Calculated properties

Crystal; Symmetry; System; Functional; Remark; Result; experiment
Ni2Cu3; Immm; +1% biaxial strain in the (100) plane; HSE06 hybrid DFT; doubtful; volume 11.9 Å³/atom; -
Nb₂WSi₃C₆; #156; -1% [11̄00] uniaxial strain; DFT (PBEsol); -; "density of states within about 0.4 eV of the Fermi level 0.291 states/eV per atom; energy relative to the unstrained cell 1.079 meV/atom; uniaxial stress, positive in tension -2.918 GPa"; -
Sr₃Ga; #123; -; MS-B86bl; -; formation energy -0.16 eV/atom; -
HfVS₂Se₂; #164; -; DFT-LDA; -; calculated band gap 0.00 eV; -
AgGaSe₂; #156; -; MACE-MPA-0 (machine-learned potential); -; volume 22.7 Å³/atom; AgGaSe2 (I-42d): volume = 24.42 Å³/atom (diffraction)
hcp Ni; P63/mmc; -; DFT (PBEsol); -; "density of states within about 0.2 eV of the Fermi level 1.995 states/eV per atom; spin polarisation near the Fermi level -83.26 %; largest spin moment on one atom 0.624 μB"; Ni (fcc, Fm-3m): ordered moment = 0.6 μB (for Ni, 0 K, neutron diffraction)
La2Ni3ZnSb4; P-4m2; -1% uniaxial strain along [110]; r2SCAN meta-GGA; doubtful: the average over energy may be far from the value at the Fermi level itself, and can even change the other way; density of states within about 0.2 eV of the Fermi level 0.362 states/eV per atom; -
InGa₃N₂As₂; #8; at 3 GPa; PET-MAD-S 1.6 (machine-learned potential); -; volume 17.2 Å³/atom; -
Mg₄CuPdGe₂; #187; -1% [11̄00] uniaxial strain; r2SCAN meta-GGA; -; mean transverse strain 0.382 %; -
In₃Ga₅P₇Sb; #6; -; r2SCAN meta-GGA; -; volume 23.3 Å³/atom; -
tetragonal Heusler MnRh₂Sb; -; -; PBEsol+DMFT; -; "largest lasting moment of a d shell in the paramagnet 3.749 μB; largest instantaneous moment of a d shell 3.867 μB"; -
RbKS₅; #8; at the lattice parameters of RbKSe₅; DFT (PBEsol); -; "mean distance to the nearest neighbour 2.411 Å; mean distance from the S site to its first shell of neighbours 2.481 Å"; -
kesterite-type Cu₂ZnSnS₄; -; -; HSE06 hybrid DFT; -; volume 20.2 Å³/atom; volume = 20.02 Å³/atom (293 K, diffraction)
TiRh₄Al₅; #123; (001) biaxial strain, ε = -2.25%; HSE06 hybrid DFT; -; density of states within about 0.2 eV of the Fermi level 0.187 states/eV per atom; -
VZrInAl; P4mm; -; DFT (PBEsol); -; volume 17.6 Å³/atom; -
Ba₄CuO₅; #87; -; MACE-MPA-0 (machine-learned potential); without LO-TO splitting; highest zone-center phonon frequency 347 cm-1; -